DFT results

perovskite KMgH3, biaxial ε_∥ = +0.75%, (001) plane / DFT (PBEsol) / density: 1.744 g/cm³ / mean distance to the nearest neighbour: 2.153 Å / shortest distance from H to its first shell of neighbours: 1.977 Å / longest distance from H to its first shell of neighbours: 2.000 Å / strain normal to the (001) plane: -0.379 %
ordered Cd0.5Zn0.5O in P3m1 / DFT (PBEsol) / density: 6.253 g/cm³ / mean distance to the nearest neighbour: 2.040 Å / lattice constant a: 3.371 Å / lattice constant c: 11.32 Å / mean distance from the O site to its 4 nearest neighbours: 2.090 Å
CsCrI3 in P63/mmc / DFT (PBE) / calculated band gap: 0.00 eV
ordered Cd0.5Zn0.5S in P3m1, ε_biax = +2.4% in the (0001) plane, all other strains zero / DFT (PBE) / calculated smallest direct gap: 1.246 eV
GeSi9 in Cm, at 3 GPa / DFT (PBEsol) / volume: 19.8 Å³ per atom
Ge1 Mn1 S2 in C2/m, ε_biax = -1.5% in the (001) plane, all other strains zero / r2SCAN meta-GGA / magnetic moment: 0.00 μB per atom
InGaSe2 in R3m / vdW-DF-cx / calculated smallest direct gap: 0.314 eV
CuPt-ordered GaAlAs2 in R3m, +2% biaxial strain in the (0001) plane, other dimensions held / HSE06@PBE / calculated band gap: 0.94 eV
Mo in Im-3m / DFT-LDA / density of states within about 0.2 eV of the Fermi level: 0.641 states/eV per atom / mean Fermi velocity: 7.721 10⁵ m/s / shear modulus (Hill average): 129.4 GPa / Young's modulus (Hill average): 339.6 GPa / elastic constant C11: 525.5 GPa / elastic constant C12: 188.2 GPa; vs experimental value: shear modulus = 117 GPa (297 K), Young's modulus = 317 GPa (bcc, 293 K), C11 = 460 GPa (bcc, single crystal, 298 K), C12 = 179 GPa (single crystal)
ordered Ba0.5Sr0.5O in R-3m, ε_biax = -3.6% in the (11-20) plane, all other strains zero / BLYP / calculated smallest direct gap: 2.411 eV
ordered W0.5Mo0.5N in Imm2, biaxial ε_∥ = -1.6%, (010) plane / r2SCAN meta-GGA / longest distance from Mo to its first shell of neighbours: 2.186 Å / strain normal to the (010) plane: 1.073 %
PtNiGeSi in P21, -1.5% uniaxial strain along [100] / DFT (PBE) / density of states within about 0.2 eV of the Fermi level: 0.431 states/eV per atom / energy relative to the unstrained cell: 0.921 meV/atom / uniaxial stress, positive in tension: -1.298 GPa
ordered W0.75Mo0.25Te2 in Pm, at a pressure of 2 GPa / PBE+D3(BJ) / longest distance from Te to its first shell of neighbours: 2.800 Å / change in volume: -3.627 %
Bi1 Sb1 Se3 in C2/m / r2SCAN+rVV10 / hole mass (harmonic mean over directions): 0.225 m_e
Ag3 In1 O2 in R-3m, at a pressure of 7.5 GPa / DFT (PBEsol) / lowest optical phonon at the zone centre (negative if imaginary): 35.17 cm⁻¹
Sn4SSeTe2 in Pm, +1.6% biaxial strain in the (001) plane, other dimensions held / r2SCAN meta-GGA / mean distance to the nearest neighbour: 2.777 Å / shortest distance from Te to its first shell of neighbours: 2.967 Å / longest distance from Te to its first shell of neighbours: 3.574 Å
Fe1 Ni1 Pt2 in P4/mmm / DFT (PBEsol) / volume: 13.2 Å³ per atom
Ge5 Si1 in P-3m1 / Tersoff (force field) / volume: 22.2 Å³ per atom
Ir1 Pt1 Si2 in Pm / PET-OMat-S (machine-learned potential) / lowest optical phonon at the zone centre (negative if imaginary): 55.07 cm⁻¹
ordered Si0.5Ge2.5N4 in Pm / PET-OMat-S (machine-learned potential) / formation energy: -0.27 eV per atom
Ge1 In1 Mg1 in F-43m / DFT (PBEsol) / formation energy: 0.00 eV per atom
Au3 Cu1 Sn4 in P-3m1, [1-100] axis strained uniaxially by +2.4% / DFT (PBEsol) / mean transverse strain: -0.941 %
ordered Hf0.5Ti0.5SeTe, nanosheet / WC (remark: doubtful) / work function: 5.04 eV
GeSiO4 in C2221, +2% uniaxial strain along [001] / DFT (PBEsol) / hole mass (harmonic mean over directions): 2.588 m_e / energy relative to the unstrained cell: 0.532 meV/atom / uniaxial stress, positive in tension: 0.835 GPa
anatase TiO2 in I41/amd, starting from the C2/c structure / r2SCAN meta-GGA / volume: 11.5 Å³ per atom; vs experimental value: volume = 11.36 Å³/atom (diffraction)
F3 Ga2 In2 Sb3 in R3 / DFT-LDA / density: 6.188 g/cm³ / mean distance to the nearest neighbour: 2.376 Å / lattice constant a: 6.232 Å / lattice constant c: 18.94 Å / mean distance from the Sb site to its 4 nearest neighbours: 2.959 Å
Hf3ZrO8 in Amm2, +3.38% shear strain between [010] and [100] / DFT (PBE) (remark: doubtful) / hole mass (harmonic mean over directions): 1.229 m_e
Cd2SSe in P-4m2 / PBE+rVV10L / hole mass (harmonic mean over directions): 0.194 m_e
Cu5 Ir1 Ta1 Ti3 in Amm2, at a pressure of 8 GPa / r2SCAN meta-GGA / volume: 13.4 Å³ per atom
Mo1 Se4 Ta1 in P-6m2 / PBE+D3(BJ) / lattice constant a: 3.354 Å / lattice constant c: 12.65 Å / density: 7.987 g/cm³ / mean distance to the nearest neighbour: 2.562 Å
zinc-blende GaN in F-43m, biaxial ε_∥ = +2%, (110) plane / r2SCAN+D4 / volume: 11.7 Å³ per atom; vs experimental value: unstrained GaN (P63mc): volume = 11.52 Å³/atom (diffraction)
ordered InTa0.5Nb0.5P2I2, nanosheet / r2SCAN meta-GGA / calculated band gap: 0.49 eV